Simulation summary

With r2SCAN meta-GGA, we obtain for Os2CoGe (space group #216) (remark: doubtful) a volume of 14 Å³ per atom.
With r2SCAN meta-GGA, we obtain for ZrRuCoGe (space group #216) a magnetic moment of 0.3 μB per atom.
Calculations on Ca2SiO4 (space group I4/mmm) (at 16 GPa) with WC yield a theoretical band gap of 4.2 eV.
With r2SCAN+SOC, we obtain for V5Mo (space group #164) a volume of 14 Å³ per atom.
With HSE06 hybrid DFT, we obtain for V4Pd (space group #69) (at 12 gigapascals) a density of states within about 0.2 eV of the Fermi level of 0.712 states/eV per atom.
With HSE06 hybrid DFT, we obtain for Sc2BiSbO8 (space group Cmmm) a theoretical band gap of 2.1 eV.
With DFT (PBEsol), we obtain for Pb2MgGeS4 (space group Pmm2) a volume of 22 Å³ per atom.
Calculations on CoAuAl (space group #216) with EAM (force field) (remark: not the ground state) yield an elastic constant C11 of 113.8 GPa, an elastic constant C12 of 107.6 GPa and an elastic constant C44 of -19.69 GPa.
Calculations on Sr3HfFeRuO9 (space group #156) with MACE-MPA-0 (machine-learned potential) yield a volume of 13 Å³ per atom.
Calculations on MoCo2Ni (space group #119) with r2SCAN-L yield a density of states within about 0.2 eV of the Fermi level of 0.945 states/eV per atom, a mean Fermi velocity of 2.317 10⁵ m/s, a spin polarisation near the Fermi level of -16.15 % and a largest spin moment on one atom of 1.185 μB.
With DFT-LDA, we obtain for YTaPb (space group #129) a density of states within about 0.2 eV of the Fermi level of 0.909 states/eV per atom.
In experiments on unstrained C4H16B5NO11 (P1), the volume is 9.50 Å³/atom (120 K, diffraction). With HSE06+D3, we obtain for C4H16B5NO11 (space group #1) ((001) in-plane biaxial strain of -0.75%) a volume of 9 Å³ per atom.
With HSE06+BSE, we obtain for M'-type lutetium tantalate ((100) in-plane biaxial strain of -2%) (remark: doubtful) a binding energy of the lowest direct exciton of 0.962 eV, an energy of the lowest bright exciton of 5.081 eV and a refractive index at 589 nm with excitons of 2.220.
Calculations on Lu3AlO6 (space group #36) ((100) in-plane biaxial strain of +1.2%) with DFT (PBEsol) yield an energy relative to the unstrained cell of 3.307 meV/atom and a mean in-plane stress, positive in tension of 3.906 GPa.
With HSE06 hybrid DFT, we obtain for Sr2LaTaO6 (space group #148) a volume of 15 Å³ per atom.
Calculations on MgLaNi2P2 (space group P-3m1) with SevenNet-l3i5 (machine-learned potential) yield a bulk modulus of 129 GPa.
Calculations on In6MoO12 (space group #148) with GW (G₀W₀@HSE06) yield a theoretical band gap of 3.9 eV.
With r2SCAN meta-GGA, we obtain for Ag4In4S6TeSe (space group #1) an electron effective mass of 0.11 electron masses.
Calculations on FeGa2Al6 (space group #189) (↑↑↓ spin order) with DFT-LDA (remark: doubtful: it includes the strain energy of another functional's geometry) yield an energy relative to the parallel start of -1.576 meV per Fe atom.
Calculations on Hf2VSe3Te3 (space group P3m1) with HSE06 hybrid DFT yield a magnetic moment of 0.2 μB per atom.
Calculations on Y4Au3Sb (space group #139) (lattice parameters set to Ca4Au3Sb values) with PET-MAD-S 1.6 (machine-learned potential) yield an elastic constant C44 of 12.98 GPa, a Poisson's ratio (Hill average) of 0.377, a longitudinal speed of sound in a polycrystal of 3.301 km/s, a transverse speed of sound in a polycrystal of 1.466 km/s and an elastic Debye temperature of 168.7 K.
Calculations on NaAg3ZrSe2S2 (space group #35) with HSE06 hybrid DFT yield a theoretical smallest direct gap of 2.672 eV and a median energy of the optical transitions of 6.138 eV.
Calculations on Ir5Co7 (space group #156) with DFT (PBEsol) (remark: not the ground state) yield a formation energy of 0.1 eV per atom.
With r2SCAN meta-GGA, we obtain for Fe2Co3 (space group #156) a volume of 11 Å³ per atom.